Within r2SCAN+rVV10, tetragonal Al1 Ge1 Mn2 (space group I4mm) (remark: doubtful: the average over energy may be far from the value at the Fermi level itself, and can even change the other way) is found to have a N(E) within ~0.2 eV of EF of 0.581 states/eV per atom.
half-Heusler TaIrGe (ε_biax = +2.4% in the (110) plane) was studied in r2SCAN meta-GGA, where its energy difference ΔE with respect to the unstrained lattice equals 21.39 meV atom⁻¹ and its average in-plane normal stress (+ tensile, − compressive) equals 7.728 GPa.
Within PBEsol+DMFT, orthorhombic Cr1 Zr7 (space group Cmmm) (with the lattice vectors of Ta7Cr) is found to have a highest long-lived on-site d-electron moment in the paramagnetic (PM) phase of 0.480 Bohr magnetons, an instantaneous d-shell moment (maximum over sites) of 2.008 Bohr magnetons and a quasi-particle mass in units of the bare band mass of 1.093.
LaYInZn (space group F-43m) was studied in MS2, where its N(E) within ~0.2 eV of EF equals 0.830 states/eV per atom and its mean Fermi velocity ⟨vF⟩ equals 2.820 10⁵ m/s.
Within PET-MAD-S 1.6 (machine-learned potential), rhombohedral Ag1 Ga1 Zn2 (space group R3m) (strained +3.38% in shear between [1-100] and [11-20]) is found to have an energy difference ΔE with respect to the unstrained lattice of 0.857 meV atom⁻¹ and a shearing stress of 0.502 GPa.
tungstenite (tungsten disulfide) (space group P63/mmc) (ε_biax = -2% in the (0001) plane) was studied in PET-OMAD-S+D3(BJ) (machine-learned potential), where its lattice thermal conductivity (κxx + κyy + κzz)/3 at room temperature equals 139.1 W m⁻¹ K⁻¹, its κL perpendicular to c at room temperature equals 204.7 W m⁻¹ K⁻¹, its κL along the c axis at room temperature equals 7.794 W m⁻¹ K⁻¹ and its κl,avg (300 K, no isotope scattering) equals 184.5 W m⁻¹ K⁻¹. Experimentally, unstrained WS2 (P63/mmc) has a thermal conductivity of 53 W/(m K) (bilayer), a thermal conductivity of 124 W/(m K) (in the basal plane, 295 K) and a thermal conductivity of 2.9 W/(m K) (along c, 295 K, frequency-domain thermoreflectance).
tetragonal Hf1 N3 Y2 (space group I4/mmm) was studied in DFT-LDA, where its N(E) within ~0.2 eV of EF equals 0.177 states/eV per atom.
tetragonal Hf1 Mo1 Ni1 Ti1 (space group P4mm) was studied in PET-OMat-S (machine-learned potential), where its formation enthalpy equals -0.3 eV per atom.
Within evGW0@PBEsol, monoclinic C2 Cl4 S2 (space group P21/c) (external pressure of 1.5 GPa) is found to have a calculated direct band gap of 5.226 eV.
monoclinic vanadium diphosphide (space group C2/m) was studied in PBEsol+DMFT, where its highest long-lived on-site d-electron moment in the paramagnetic (PM) phase equals 0.000 Bohr magnetons, its instantaneous d-shell moment (maximum over sites) equals 1.788 Bohr magnetons and its quasi-particle mass in units of the bare band mass equals 1.156.
hexagonal barium zirconate (space group P63/mmc) was studied in RS-DDH, where its calculated direct band gap equals 5.300 eV. Experiment gives BaZrO3 (cubic perovskite, Pm-3m) a smallest direct gap of 4.89 eV (UV-visible transmittance).
rhombohedral Cd4 S2 Se3 Zn1 (space group R3m) was studied in MS-PBEl, where its calculated energy band gap equals 0.9 eV.
monoclinic barium calcium tungstate (space group C2/m) (uniaxial [001] strain of +1%) was studied in rMGGAC, where its calculated energy band gap equals 3.5 eV. Experimentally, unstrained Ba2CaWO6 (I4/m) has a band gap of 3.6 eV (powder, diffuse reflectance).
Ruddlesden-Popper Ba2ZrO4 (space group I4/mmm) was studied in r2SCAN meta-GGA (remark: without LO-TO splitting), where its highest Γ-point phonon frequency equals 533 cm-1.
Within PET-MAD-S 1.6 (machine-learned potential), tetragonal H4 K2 Pt1 (space group I4/mmm) is found to have a volume of 18 Å^3/atom.
Within N12-SX, trigonal Hf1 Se3 Te1 Zr1 (space group P3m1) (uniaxial [1-100] strain of -2.25%) is found to have a calculated energy band gap of 0.0 eV.
tetragonal Ag1 As1 O4 Zn1 (space group I-4) was studied in TASK, where its calculated direct band gap equals 2.907 eV.
Within r2SCAN+D3(BJ)-ATM, orthorhombic Al4 As1 N1 P2 (space group Pmm2) (under uniaxial strain of +1% in the [001] direction, other dimensions fixed) is found to have a calculated direct band gap of 1.168 eV.
Within OFR2, ScRhPtSn (space group I-4m2) is found to have a volume of 17 Å^3/atom.
tetragonal Ga1 Na1 Te2 (space group I-42d) was studied in HSE06 hybrid DFT, where its calculated energy band gap equals 2.3 eV.
rhombohedral Mg4 S4 Sn1 Te1 (space group R3m) was studied in optB86b-vdW, where its electron band mass equals 0.37 m_0.
rhombohedral Bi1 Sb1 Zr2 (space group R3m) (under uniaxial strain of -2.25% in the [0001] direction, other dimensions fixed) was studied in HISS, where its calculated energy band gap equals 0.0 eV.
Co2FeAl (space group Fm-3m) (-3.6% uniaxial strain along [001], other dimensions held) was studied in SevenNet-l3i5 (machine-learned potential), where its energy difference ΔE with respect to the unstrained lattice equals 9.310 meV atom⁻¹ and its stress along the uniaxial loading direction (positive for tension) equals -7.252 GPa.
Within PET-MAD-S 1.6+D3(BJ) (machine-learned potential), monoclinic rhodium(III) bromide (space group C2/m) is found to have a lowest ω_opt(Γ) (< 0 if imaginary) of 74.97 cm-1.